DFT results

## Ca$_2$Cl$_3$F in Ibam, no. 72, (211)-oriented surface
r2SCAN+rVV10 results
depth of the valence band maximum below the vacuum level in semilocal DFT: 7.26 eV
χ (semilocal DFT): 1.83 eV

## CdSnO3 in Pnma
a fit to the RPA's screening (on r2SCAN's bands) results
range-separation parameter of the model dielectric function: 1.44 Å⁻¹

## SrPt3Al2 in P6/mmm
DFT-PBEsol results
atomic volume: 18.0 A^3/atom
observed: volume 18.02 Å³/atom (293 K, diffraction)

## zinc indium sulfide Zn$_5$In$_2$S$_8$ in I-4m2, no. 119
DFT (r2SCAN) results
total magnetic moment per atom: 0.00 μB per atom

## SrNiTeO$_6$ in P312, no. 149
r2SCAN+U+rVV10 results
modulus of rigidity: 56 GPa
Young modulus: 144 GPa

## Hf3P in P42/n
DFT (r2SCAN) results
calculated E$_g$: 0.00 eV

## Sn15CH64 in P1
hybrid DFT (HSE06) results
calculated band gap with SOC: 6.12 eV

## LiTlTi$_4$(PO$_4$)$_6$ in R-3, no. 148
hybrid DFT (HSE06) results
calculated E$_g$: 3.83 eV

## Cd$_2$Sn$_2$As$_3$N in C2, no. 5
r2SCAN+rVV10 results
calculated E$_g$: 0.00 eV

## Mg4Zr12N15 in Im-3m, no spin
DFT (r2SCAN) results
crystallographic density D$_x$: 6.22 g/cm^3
cohesive energy per atom: 6.48 eV atom⁻¹
density of states at the Fermi level: 0.192 per eV per atom

## Ba$_3$RhZn$_3$ intermetallic in Cmcm, no. 63, neutral point defect $\mathrm{V_{Zn}}$, in the zinc-rich limit
DFT (r2SCAN) results
formation enthalpy: 0.35 eV

## Sr$_3$(BO$_3$)$_2$ in R-3c, no. 167
DFT (r2SCAN) results
modulus of rigidity: 21 GPa
Young modulus: 57 GPa

## Ti5Si3 in P63/mcm
DFT (r2SCAN) results
crystallographic density D$_x$: 4.38 g/cm^3
energy relative to competing phases: -37 meV per atom
cohesive energy per atom: 5.48 eV atom⁻¹
density of states at the Fermi level: 0.49 per eV per atom
observed: density 4.32 g/cm³ (hexagonal, theoretical density)

## calcium yttrium telluride CaY$_2$Te$_3$ in P-3m1, no. 164
r2SCAN+rVV10 results
E$_f$: -1.67 eV atom⁻¹

## Nb3S4 in P63/m
r2SCAN+rVV10 results
crystallographic density D$_x$: 5.01 g/cm^3
energy relative to competing phases: -10 meV per atom
cohesive energy per atom: 5.97 eV atom⁻¹
density of states at the Fermi level: 0.46 per eV per atom

## potassium chromium oxide K$_2$Cr$_4$O$_{13}$ in Pc, no. 7
r2SCAN+U results
B$_0$: 16 GPa

## V$_3$Pd intermetallic in Fm-3m, no. 225
DFT (r2SCAN) results
atomic volume: 14.0 A^3/atom
observed: V3Pd (Pm-3n): volume 14.07 Å³/atom (diffraction)

## Cd$_2$Sn$_2$Sb$_3$As in C2, no. 5, (110)-oriented surface
RPBE results
E$_{ad}$ of H using RPBE: 0.30 eV
ΔE_OH* (RPBE): 0.18 eV
RPBE-calculated ΔE$_{ads}$(H) − ΔE$_{ads}$(OH): 0.12 eV

## 1T-CrTe$_2$ in P-3m1, no. 164
r2SCAN+D3 results
exfoliation energy: 32.0 meV/Å^2
exfoliation energy E$_{exf}$ (dispersion term omitted): 10.93 meV/Å^2

## Hf4NbN4 in I4/m, (001) surface
RPBE results
remark: on (001), nearest to Hf, at a higher saddle than the lowest, with the bond at 1.16 Å
RPBE transition-state energy for N$_2$ dissociation: 0.20 eV

## barium magnesium niobium oxide Ba$_3$MgNb$_2$O$_9$ in P-3m1, no. 164
DD-RSH-CAM with spin-orbit coupling results
calculated E$_g$: 5.36 eV

## Zr2InN in P63/mmc
r2SCAN+rVV10 results
⟨γ⟩_Wulff: 1.857 J m-2
dominant facet family's share of the equilibrium crystal shape (ECS) area: 46 %
flatness of the Wulff construction: 1
particle elongation (Gibbs–Wulff construction): 1.23
equilibrium crystal shape (ECS) sphericity Ψ: 0.94
ΔE$_f$ (5 nm particle): -1.013 eV atom⁻¹

## GeSbTe3 in R3m
r2SCAN+rVV10 results
E$_f$: -0.06 eV atom⁻¹

## TaMo2Be2 in P4/mbm, (001) surface, slab: large
DFT (r2SCAN) results
r2SCAN-calculated nitrogen adsorption energy ΔE_N: -3.08 eV
r2SCAN-calculated oxygen adsorption energy ΔE_O: -2.80 eV
r²SCAN adsorption energy difference ΔE_N* − ΔE_O*: -0.283 eV

## Ti6ON2 in Pnnm, (012) surface
r2SCAN+rVV10 results
E$_{surf}$: 2.80 J m-2

## Pt$_5$Au$_4$ intermetallic in I4/mmm, no. 139
r2SCAN+rVV10 results
crystallographic density D$_x$: 20.30 g/cm^3
energy relative to competing phases: 54 meV per atom
cohesive energy per atom: 4.98 eV atom⁻¹
density of states at the Fermi level: 0.62 per eV per atom

## indium telluride In$_4$Te$_3$ in Pnnm, no. 58
r2SCAN+rVV10 results
atomic volume: 32.1 A^3/atom
observed: volume 31.62 Å³/atom (diffraction)

## YPdAl intermetallic in Pnma, no. 62, (101)-oriented surface
DFT (r2SCAN) results
E$_{vac}$ − E$_F$: 3.06 eV

## Ca$_{15}$PbGe$_{16}$O$_{48}$ in Cm, no. 8, (11-1)-oriented surface
DFT (r2SCAN) results
remark: perhaps lowered by a distortion
E$_{surf}$: 1.30 J m-2

## Ca$_7$Ge$_3$N$_2$ in I4/mmm, no. 139
DFT (r2SCAN) results
crystallographic density D$_x$: 3.11 g/cm^3
energy relative to competing phases: 110 meV per atom
cohesive energy per atom: 3.74 eV atom⁻¹
density of states at the Fermi level: 0.40 per eV per atom

## XeNO$_3$F in P2$_1$/c, no. 14
hybrid DFT (HSE06) results
calculated smallest direct gap: 4.44 eV

## iron tantalum selenide FeTaSe$_3$ in P2$_1$/m, no. 11
hybrid DFT (HSE06) results
calculated E$_g$: 0.00 eV